Calculated properties

At the SevenNet-0 (machine-learned potential) level, Sn₃GeSi₂N₈ in Pm (-1% uniaxial deformation along [001]) shows an energy relative to the unstrained structure of 0.516 meV per atom and an axial stress under uniaxial loading (tensile positive) of -1.172 GPa.
According to DFT-PBEsol, As₂FeAlSe₆ in R3m has a magnetic moment of 0.3 μB/atom.
According to DFT-PBEsol, CoNi₃SiPb₃ in Pm (constrained to the CoNi₃SiGe₃ lattice) has an average DOS within approximately ±0.2 eV of the Fermi level of 0.293 states/eV per atom.
At the MEAM (force field) level, Al in Fm-3m shows a volume per atom of 17 Å³/atom. In the lab, it shows a volume of 16.41 Å³/atom (diffraction).
At the DFT-r2SCAN level, NiCu₇In₄ in P-3m1 (under 12 GPa) shows an average DOS within approximately ±0.4 eV of the Fermi level of 0.236 states/eV per atom.
According to DFT-PBE, MoCSi in I4mm (-1.6% biaxial strain in the (001) plane) has an average DOS within approximately ±0.2 eV of the Fermi level of 0.455 states/eV per atom, a mean carrier speed at the Fermi energy of 4.706 10⁵ m/s, an energy relative to the unstrained structure of 5.421 meV per atom and a half-trace of the in-plane stress tensor (compression negative) of -4.446 GPa.
According to DFT-PBEsol, Fe4CoNi in Pm (+2.25% shear strain between [100] and [010]) has a mean NN distance of 2.410 Å, a shortest center-to-vertex distance in the Ni coordination polyhedron of 2.428 Å and a d_max from Ni to its first coordination shell of 2.843 Å.
At the DFT-r2SCAN level, MgZn3O4 in P3m1 (+1.5% biaxial strain in the (0001) plane) shows a hole effective mass (harmonic mean over directions) of 0.928 m_0.
According to SevenNet-l3i5 (machine-learned potential), NaCl-type ZnS has a VRH shear modulus G of 31.69 GPa, a VRH Young's modulus of 84.90 GPa, an elastic tensor component C11 of 112.3 GPa, an elastic tensor component C12 of 76.19 GPa and an elastic tensor component C44 of 46.20 GPa. Measurements on ZnS (F-43m) find a shear modulus of 30.9 GPa (isotropic average of measured elastic constants). Measurements on ZnS (phase not stated) find a Young's modulus of 75 GPa (single crystal).
According to DFT-PBEsol, FeMnPtNi in Pmmm ((001) plane strained biaxially by +3%, remaining dimensions unchanged) has an average DOS within approximately ±0.4 eV of the Fermi level of 0.922 states/eV per atom, a maximum spin magnetic moment on a single atom of 3.292 μB and a half-trace of the in-plane stress tensor (compression negative) of 10.79 GPa.
According to DFT (LDA), Nb₄CN₃ in Cmmm has a calculated band gap of 0.0 eV.
At the DFT-r2SCAN level, YPt₂PbP in P4/nmm shows an E_f of -0.7 eV per atom.
According to DFT-PBEsol, InGa₃P₂As₂ in Pmm2 has a d_max from As to its first coordination shell of 2.588 Å.
At the revPBE level, CsCl-type CoTi shows an average DOS within approximately ±0.2 eV of the Fermi level of 0.847 states/eV per atom, a mean carrier speed at the Fermi energy of 3.582 10⁵ m/s, an electron spin polarization in an energy window around E_F of 45.78 % and a maximum spin magnetic moment on a single atom of 0.954 μB.
At the DFT-r2SCAN level, ScMn₆Sn₆ in P6/mmm (ferromagnetic) shows an average DOS within approximately ±0.4 eV of the Fermi level of 0.501 states/eV per atom, an electron spin polarization in an energy window around E_F of -14.64 % and a maximum spin magnetic moment on a single atom of 2.587 μB. Experimentally, ScMn6Sn6 (P6/mmm) has an ordered moment of 2.19 μB (for Mn, 2 K, neutron diffraction).
According to DFT-PBE, Cu₅Co₃ in P-6m2 has an E_f of 0.4 eV per atom.